{"compound": "ZnAuAg2", "space_group": "Pmm2", "method": "DFT (LDA)", "theoretical band gap [eV]": 0.00}
{"compound": "lanthanum orthotantalate (LaTaO4)", "space_group": "P-4m2, no. 115", "method": "DFT-PBEsol", "density [g/cm³]": 8.637, "mean distance to the nearest neighbour [Å]": 2.158, "lattice constant a [Å]": 3.604, "lattice constant c [Å]": 5.680, "mean distance from the La site to its 4 nearest neighbours [Å]": 2.285}
{"compound": "Cs3Rb3O2Br2", "space_group": "Fmmm, no. 69", "system": "+3% biaxial strain in the (001) plane", "method": "PBE+D3", "remark": "doubtful: the gap is so narrow that the bands may be crossed or inverted", "theoretical smallest direct gap [eV]": 0.104}
{"compound": "disilver sulfide (Ag2S)", "space_group": "P43212, no. 96", "method": "DFT-PBEsol", "volume [Å³/atom]": 19.2, "expt.": "Ag2S (P21/c): volume 18.93 Å³/atom (diffraction)"}
{"compound": "ZrPtS2Se2", "system": "isolated sheet, +4.5% uniaxial strain along a shortest lattice vector", "method": "MS2", "remark": "doubtful", "electron affinity [eV]": 5.22}
{"compound": "GeSiCSn", "space_group": "R3m, no. 160", "method": "rev-vdW-DF2", "volume [Å³/atom]": 17.7}
{"compound": "HfZrTa2O8", "space_group": "Pm", "method": "PET-MAD-S 1.6 (machine-learned potential)", "volume [Å³/atom]": 11.1}
{"compound": "LuAlZrO5", "space_group": "Amm2", "system": "at 6 GPa", "method": "AM05", "volume [Å³/atom]": 12.7}
{"compound": "half-Heusler HfPtGe", "space_group": "F-43m", "method": "DFT (LDA)", "static dielectric constant": 20.1}
{"compound": "Sn3Si", "space_group": "P-4m2, no. 115", "system": "+1.6% uniaxial strain along [110]", "method": "DFT-PBEsol", "volume [Å³/atom]": 30.9}
{"compound": "ScInN2", "space_group": "R-3m, no. 166", "system": "+1.6% uniaxial strain along [0001], other dimensions held", "method": "DFT-PBEsol", "mean distance to the nearest neighbour [Å]": 2.275, "shortest distance from Sc to its first shell of neighbours [Å]": 2.256, "longest distance from Sc to its first shell of neighbours [Å]": 2.256}
{"compound": "alpha-quartz silicon(IV) oxide", "system": "+2.4% biaxial strain in the (0001) plane", "method": "DFT-PBEsol", "remark": "without LO-TO splitting", "highest zone-center phonon [cm-1]": 1148, "expt.": "unstrained SiO2 (P3221): highest zone-centre phonon 1157 cm⁻¹ (1.5 K, infrared reflectivity fit)"}
{"compound": "SiSn", "space_group": "R3m, no. 160", "system": "-2.25% uniaxial strain along [11-20]", "method": "GFN1-xTB (tight binding)", "volume [Å³/atom]": 27.1}
{"compound": "WMoS4", "system": "sheet, +0.5% biaxial strain in its plane", "method": "GFN1-xTB (tight binding)", "theoretical band gap [eV]": 1.58}
{"compound": "Ru4SnSi3", "space_group": "R3, no. 146", "method": "DFT-PBEsol", "formation energy [eV/atom]": -0.47}
{"compound": "cinnabar-phase HgSe", "space_group": "P3121", "method": "DFT-PBEsol", "density of states within about 0.2 eV of the Fermi level [states/eV per atom]": 0.413}
{"compound": "cubic perovskite CaSnO3", "space_group": "Pm-3m", "method": "WC", "theoretical smallest direct gap [eV]": 2.239}
{"compound": "B2 ruthenium monosilicide", "method": "PET-OMAD-S (machine-learned potential)", "remark": "without LO-TO splitting", "highest zone-center phonon [cm-1]": 241}
{"compound": "SbGaS3", "space_group": "R3c, no. 161", "system": "at 0.5 GPa", "method": "DFT-PBE", "theoretical band gap [eV]": 0.78}
{"compound": "Hf2TiN3", "space_group": "Immm", "system": "+1.6% biaxial strain in the (001) plane, other dimensions held", "method": "DFT-PBE", "mean distance to the nearest neighbour [Å]": 2.239, "shortest distance from Hf to its first shell of neighbours [Å]": 2.234, "longest distance from Hf to its first shell of neighbours [Å]": 2.267}
{"compound": "GaB2N3", "space_group": "Fmm2, no. 42", "method": "r2SCAN+rVV10", "remark": "doubtful", "lattice constant a [Å]": 6.403}
{"compound": "cubic SrVO3", "space_group": "Pm-3m, no. 221", "method": "DFT-HSE06", "remark": "doubtful", "largest spin moment on one atom [μB]": 0.868}
{"compound": "PtCu3Al8", "space_group": "C2, no. 5", "method": "DFT-PBE", "density of states within about 0.4 eV of the Fermi level [states/eV per atom]": 0.349}
{"compound": "tetragonal AgI", "space_group": "P4/nmm", "system": "+3% biaxial strain in the (001) plane", "method": "PBE+D3(BJ)", "volume [Å³/atom]": 30.5, "expt.": "unstrained AgI (P6mm): volume 34.45 Å³/atom (diffraction)"}
{"compound": "Pb2SeSO6", "space_group": "Pm", "system": "-2% biaxial strain in the (010) plane", "method": "DFT-PBEsol", "longest distance from Pb to its first shell of neighbours [Å]": 3.016, "strain normal to the (010) plane [%]": 1.511}
{"compound": "NbMo5N6", "space_group": "C2/m, no. 12", "system": "-3% uniaxial strain along [001]", "method": "DFT-r2SCAN", "lattice constant a [Å]": 12.44, "lattice constant b [Å]": 2.896, "lattice constant c [Å]": 7.335, "density [g/cm³]": 9.102, "mean distance to the nearest neighbour [Å]": 2.134, "shortest distance from Mo to its first shell of neighbours [Å]": 2.110}
{"compound": "3C-carborundum", "space_group": "F-43m, no. 216", "system": "+1.5% biaxial strain in the (001) plane", "method": "PBE+D3", "mean electronic relative permittivity": 7.006, "long-wavelength refractive index (mean over directions)": 2.647, "birefringence (extraordinary less ordinary index)": -0.021, "expt.": "unstrained SiC (cubic, F-43m): refractive index 2.65 (at 589 nm); unstrained SiC (zincblende, F-43m): electronic permittivity 6.48; unstrained SiC (α (4H or 6H)): size of the birefringence 0.043 (single crystal, at 589 nm)"}
{"compound": "corundum-type Mg4Ta2O9", "system": "+2.4% biaxial strain in the (11-20) plane, other dimensions held", "method": "DFT-r2SCAN", "energy relative to the unstrained cell [meV/atom]": 13.29, "mean in-plane stress, positive in tension [GPa]": 8.275}
{"compound": "WMoSe4", "system": "isolated sheet, on the lattice of WMoS4", "method": "DFT-HSE06", "theoretical smallest direct gap [eV]": 1.994}
{"compound": "In3BP4", "space_group": "P-43m, no. 215", "method": "DFT-PBEsol", "electron effective mass [m_e]": 0.27}
{"compound": "delafossite InCuO2", "space_group": "R-3m, no. 166", "system": "at 1.5 GPa", "method": "DFT-PBEsol", "theoretical smallest direct gap [eV]": 0.733}
{"compound": "TlCl", "space_group": "F-43m", "method": "HSE03", "theoretical smallest direct gap [eV]": 3.986, "expt.": "TlCl (Pm-3m): smallest direct gap 3.42 eV"}